Computed values

Task: estimate the GGA-PBE result for a nanosheet of CaH2O2 (+1.5% biaxial strain in its plane) (remark: without LO-TO splitting).
Answer: highest optical phonon frequency at Γ 3787 cm^-1

Q: What does GW (G0W0@PBE) give for 3C-aluminum nitride (+2% uniaxial strain along [001])?
A: The computed min. direct gap is 5.301 eV.
Experimentally, AlN (F-43m) has a smallest direct gap of 5.93 eV (film, spectroscopic ellipsometry).

Task: estimate the GGA-PBE result for iron palladium (space group Pm-3m) (remark: not the ground state; doubtful: it includes the strain energy of another functional's geometry).
Answer: enthalpy of formation 0.1 eV per atom

Q: What does revTPSS give for TaV2MoSe6 (space group R3) (remark: doubtful: the average over energy may be far from the value at the Fermi level itself, and can even change the other way)?
A: The spin polarisation near the Fermi level is 13.73 %.

Task: estimate the PET-MAD-S 1.6 (machine-learned potential) result for ordered Hf0.25Zr0.75O2 (space group Pmm2) (+3% biaxial strain in the (001) plane, other dimensions held).
Answer: total energy per atom referenced to zero strain 35.69 meV atom⁻¹ and average in-plane normal stress (+ tensile, − compressive) 15.86 GPa

Task: estimate the SevenNet-l3i5 (machine-learned potential) result for MgHg2S2Se (space group P3m1).
Answer: cell volume per atom 27 Å³/atom

Task: estimate the HSE result for 1T-tin diselenide (+6.75% shear strain between [11-20] and [1-100]).
Answer: computed energy gap 0.6 eV
In the lab, unstrained SnSe2 (P-3m1) shows a band gap of 1.0 eV.

Task: estimate the GGA-PBEsol result for KLiTa2O6 (space group R32).
Answer: mass density 6.973 g/cc, average nearest-neighbor distance 2.074 Å, a-axis lattice constant 5.497 Å, cell parameter along the c axis 13.76 Å and average distance from the Ta site to its 6 nearest neighbors 1.987 Å

Q: What does PBE0 give for MgAg2SiS4 (space group Pmn21)?
A: The computed min. direct gap is 3.466 eV.

Q: What does GGA-PBE give for BeZnSi2P4 (space group I-4) (at 4 GPa)?
A: The hole effective mass mh* harmonically averaged over directions is 0.297 m0.

Q: What does DFT-LDA give for TiNiSi2 (space group P4/mmm) (+1.5% biaxial strain in the (001) plane)?
A: The cell volume per atom is 12 Å³/atom.

Task: estimate the r²SCAN result for LiHgSi12 (space group P6/mmm).
Answer: cell volume per atom 29 Å³/atom

Task: estimate the GGA-PBEsol result for a nanosheet of ordered In0.5Ga0.5Se (remark: doubtful).
Answer: E_vac − E_CBM 4.4 eV

Q: What does PBE0 give for CaSrTi2O6 (space group Amm2) (-2% biaxial strain in the (001) plane)?
A: The computed energy gap is 4.4 eV.

Task: estimate the rigid-ion Morse (force field) result for geikielite (magnesium titanate) (space group R-3) (on the lattice of MgGeO3).
Answer: Hill shear modulus 97.71 GPa, Hill-averaged Young's modulus 256.0 GPa, C11 399.7 GPa, C12 179.1 GPa, C13 133.6 GPa and C33 342.3 GPa

Task: estimate the GGA-PBE result for a nanosheet of Si3C5 (+1.6% biaxial strain in its plane).
Answer: total energy per atom referenced to zero strain 8.462 meV atom⁻¹ and avg. in-plane σ2D (tension > 0) 4.219 N/m

Task: estimate the PBE+D3(BJ) result for VSSe (space group P63mc).
Answer: cell volume per atom 18 Å³/atom

Q: What does r²SCAN give for ZnSn2GeO4 (space group Cm)?
A: The computed min. direct gap is 1.416 eV.

Task: estimate the GGA-PBEsol result for a nanosheet of ZrSeTe (+3% biaxial strain in its plane).
Answer: average nearest-neighbor distance 2.757 Å, thickness t measured between outermost atomic centres 3.263 Å, shortest Te nearest-neighbour distance 2.919 Å and distance from Te to its farthest first-shell neighbor 2.919 Å

Task: estimate the PBE+D3(BJ) result for BaZrTe6 (space group Amm2) (-1.5% biaxial strain in the (001) plane).
Answer: computed energy gap 0.0 eV

Q: What does SevenNet-0 (machine-learned potential) give for Ti2Pt2GeSi (space group Pmn21)?
A: The Hill shear modulus is 20.49 GPa, the Hill-averaged Young's modulus is 58.90 GPa, the νH is 0.437, the longitudinal acoustic velocity (polycrystalline average) is 4.181 km s⁻¹, the polycrystalline transverse sound velocity is 1.399 km s⁻¹ and the Debye characteristic temperature from elastic data is 190.0 K.

Q: What does DFT-LDA give for WHfV2O8 (space group Cmmm) (spins ferromagnetic)?
A: The enthalpy of formation is -2.9 eV per atom.

Q: What does GGA-PBE give for RuCoPdNi (space group Pmmm) (+1.5% biaxial strain in the (001) plane)?
A: The distance from Ni to its farthest first-shell neighbor is 2.709 Å and the εzz (z normal to the (001) plane) is -1.459 %.

Task: estimate the GGA-PBEsol result for CdCuGa4O8 (space group F-43m).
Answer: DOS near EF (about ±0.4 eV) 0.249 states/eV per atom, spin polarisation near the Fermi level -72.84 % and maximum site-projected spin moment 0.590 μB

Task: estimate the HSE03 result for a nanosheet of ordered SnS0.5Se0.5 (on the lattice of Pb2SSe) (remark: doubtful: the k-points may have missed a band edge, or a crossing of bands).
Answer: ionization potential (IP) 4.7 eV

Q: What does r²SCAN give for Zr2Ti2Hf3Si5 (space group C2) (at 1.5 GPa)?
A: The DOS near EF (about ±0.4 eV) is 0.614 states/eV per atom.

Task: estimate the GGA-PBE result for ZrVSiGe (space group Pmm2).
Answer: enthalpy of formation -0.3 eV per atom

Q: What does GGA-PBE give for DyCo3As2 (space group C2/m)?
A: The enthalpy of formation is -0.6 eV per atom.

Q: What does GGA-PBEsol give for rock-salt NbC (space group Fm-3m) (on the lattice of NbN) (remark: without LO-TO splitting)?
A: The highest optical phonon frequency at Γ is 592 cm^-1.
In the lab, unstrained NbC (Fm-3m) shows a zone-centre TO phonon of 17 THz (zone-centre optical mode, TO and LO not distinguished).

Task: estimate the SevenNet-l3i5 (machine-learned potential) result for Ag5CuSn2 (space group Pmm2) (-3% uniaxial strain along [100]).
Answer: total energy per atom referenced to zero strain 2.385 meV atom⁻¹ and longitudinal stress in uniaxial tension (+) or compression (−) -1.424 GPa

Q: What does GGA-PBEsol give for AlGa3O6 (space group Cm)?
A: The computed energy gap is 2.4 eV.
Measurements on Al0.5Ga1.5O3 (alloy, monoclinic beta, C2/m) find a band gap of 5.15 eV (film, XPS energy loss onset).

Task: estimate the r²SCAN result for CuGaSiO4 (space group Cc) (+3% biaxial strain in the (001) plane).
Answer: cell volume per atom 12 Å³/atom